Crystal & Space group & Case & experiment & Method & Remark & Result \\
\hline
LiSrAl3N4 (strontium lithium nitridoaluminate) & P-1, no. 2 & - & - & PBE0 & - & volume 11 Å³/atom \\
perovskite potassium cobalt fluoride & Pm-3m, no. 221 & - & - & r²SCAN+rVV10 & in its own antiferromagnetic order & magnetic moment 0.0 μB/atom \\
V6O13 & C2/m & - & volume 11.49 Å³/atom (diffraction) & LAK & - & volume 12 Å³/atom \\
huntite-type gadolinium iron borate & - & - & - & PBE+D3 & D3 may have made this false & spin moment of Gd 6.81 μB; spin moment of Fe 3.77 μB \\
monoclinic GeP & C2/m & - & volume 20.75 Å³/atom (90 K, diffraction) & PBE+D3 & - & volume 20 Å³/atom \\
L10 NbIr & - & - & - & r²SCAN0 & - & elastic constant C33 539 GPa; elastic constant C44 133 GPa; elastic constant C66 43.6 GPa \\
Rb3Ta2AsS11 & Cc & on the r2SCAN+rVV10 structure & optical gap 2.21 eV (powder, electronic absorption spectroscopy) & G0W0 from r²SCAN & - & theoretical least direct gap 3.38 eV \\
Bi2ZnB2O7 (bismuth zinc oxyborate) & Pba2, no. 32 & - & - & HSE06, corrected for spin-orbit coupling & - & formation energy -1.7 eV/atom \\
Sc3CrO6 & R-3, no. 148 & - & - & vdW-DF-cx & - & volume 11 Å³/atom \\
gamma-Ge3N4 & Fd-3m & - & Ge3N4 (phase not stated): formation enthalpy -63 kJ/mol & SCAN & - & formation energy 0.0 eV/atom \\
Heusler Pd2HfGa & - & structure from r2SCAN relaxation & - & RPA & - & cohesive energy 4.81 eV per atom \\
zincblende copper(I) bromide & - & - & bulk modulus 38.7 GPa & BLYP & - & bulk modulus 35 GPa \\
SrIn2O4 (strontium indate) & Pnma, no. 62 & - & volume 13.10 Å³/atom (diffraction) & PBE0 & - & volume 13 Å³/atom \\
luberoite (Pt5Se4) & - & - & volume 18.35 Å³/atom (diffraction) & PBE0 & - & volume 19 Å³/atom \\
Fe2As & P4/nmm & - & - & r²SCAN+D4 & in its own antiferromagnetic order & magnetic moment 0.0 μB/atom \\
vanadium aluminum carbide MAX phase & - & - & shear modulus 116 GPa, Young's modulus 235 GPa, Poisson's ratio 0.2 (211 MAX phase) & rVV10 & - & isotropic shear modulus 130 GPa; isotropic Young's modulus 311 GPa; isotropic Poisson's ratio 0.200; elastic constant C11 328 GPa; elastic constant C12 75.7 GPa; elastic constant C13 107 GPa \\
Ni & Fm-3m & - & longitudinal speed of sound 5814 m/s (293 K, unmagnetized, hard), transverse speed of sound 3 km/s (polycrystal, 295 K), Debye temperature 450 K (low-temperature value) & AM05 & - & longitudinal speed of sound 6.34 km/s; transverse speed of sound 3.43 km/s; Debye temperature 517 K \\
K2Si4O9 (potassium tetrasilicate) & P63/m, no. 176 & - & K2Si4O9 (phase not stated): formation enthalpy -1035 kcal/mol (298 K, crystalline, from the elements) & revTPSS & - & formation energy -2.7 eV/atom \\
KZn4(BO3)3 & P2/c, no. 13 & structure from r2SCAN relaxation & - & HSE06 with spin-orbit coupling & - & theoretical least direct gap 4.78 eV \\
α-phosphorus sesquisulfide & - & - & formation enthalpy -155 kJ/mol (298 K, relative to red phosphorus) & r²SCAN0 & - & formation energy -0.2 eV/atom \\
Co2FeGa & Fm-3m & - & - & r²SCAN+D3 & - & spin moment of Co 1.31 μB; spin moment of Fe 2.94 μB \\
Cs3Sb2Br9 (cesium antimony bromide) & P-3m1, no. 164 & - & - & HSEsol & - & formation energy -1.3 eV/atom \\
TiBr2 & P-3m1 & - & - & rVV10 & - & spin moment of Ti 1.36 μB \\
chalcopyrite zinc silicon arsenide & - & - & electronic permittivity 10.308 (in the basal plane) & PBE+D3 & - & electronic permittivity 12.7 \\
SrGa2S4 & Fddd & - & - & LDA & of the electrons alone, at long wavelengths & refractive index 2.39; birefringence 0.257 \\
Tl2Hg3Te4 & C2/c, no. 15 & - & - & HSE06+D3 & - & formation energy -0.2 eV/atom \\
cubic BaF2 & Fm-3m & - & formation enthalpy -287.9 kcal/mol (298 K) & r2SCAN & - & formation energy -4.2 eV/atom \\
lawrencite (ferrous chloride) & R-3m, no. 166 & - & volume 21.91 Å³/atom (diffraction) & vdW-DF2 & - & volume 23 Å³/atom \\
ZnTe & F-43m & - & Debye temperature 225 K (cubic, single crystal) & HSEsol & - & Debye temperature 232 K \\
SmBiW2O9 & Pnma & - & a = 32.38, b = 5.664, c = 3.996 Å (293 K, diffraction, on the paper's own axes) & rev-vdW-DF2 & - & lattice constant a 32.619 Å; lattice constant b 5.696 Å; lattice constant c 3.987 Å \\
CaMgSi & Pnma & - & band gap 0.26 eV (photoemission) & r²SCANh & - & theoretical band gap 0.5 eV \\
rocksalt hafnium nitride & - & - & C44 150 GPa (295 K, neutron scattering) & revTPSS & - & elastic constant C33 636 GPa; elastic constant C44 116 GPa; elastic constant C66 116 GPa \\